Simulation summary

When rhombohedral Ca3Au4Sn (R-3m) is calculated with r2SCAN meta-GGA, the shear modulus of elasticity is 16.3 GPa, the elastic modulus (E) is 45.0 GPa, the Poisson ratio is 0.38, the D_calc is 9.44 g/cm3, the bulk modulus B is 61.6 GPa and the universal anisotropic index is 0.55.
When hexagonal Hf2Co4P3 (P-62m) is calculated with r2SCAN meta-GGA, the net magnetization is 0.054 T and the Fermi-level spin polarization is 87 %.
When tetragonal VMn2Rh (P4/mmm) is calculated with r2SCAN meta-GGA, the main component V_zz of the EFG tensor at V is -0.04 ×10²¹ V/m², the EFG asymmetry parameter η at the V site is 0.00, the abs(C_Q) for V is 0.053 MHz, the frequency of the uppermost V NQR line is 0.011 MHz, the main component V_zz of the EFG tensor at Mn is 2.14 ×10²¹ V/m² and the EFG asymmetry parameter η at the Mn site is 0.81.
We ran r²SCAN+rVV10 on monoclinic C11H8O3 (C2/c) and found that its cell volume per atom is 10 Å³/atom. As measured, it has a volume of 10.23 Å³/atom (291 K, diffraction).
When tetragonal Tl4PuO5 (I4/m) is calculated with r²SCAN+U, the main component V_zz of the EFG tensor at Tl is 5.15 ×10²¹ V/m² and the EFG asymmetry parameter η at the Tl site is 0.31.
We ran r2SCAN meta-GGA on orthorhombic Sr2Pt3 (Immm) and found that its second-order elastic constant C11 is 197 GPa, its second-order elastic constant C12 is 88.0 GPa, its second-order elastic constant C13 is 39.7 GPa, its second-order elastic constant C22 is 192 GPa, its second-order elastic constant C23 is 50.7 GPa and its second-order elastic constant C33 is 127 GPa.
We ran r²SCAN+U on orthorhombic LiLa4CoO8 (Cmmm) and found that its abs(C_Q) for Co is 181 MHz and its frequency of the uppermost Co NQR line is 38.7 MHz.
When La2Pt2O5 (P42/m) is calculated with r2SCAN meta-GGA, the electron eff. mass (ab plane) is 1.7 m₀ and the electron m* (∥ c) is 0.88 m₀.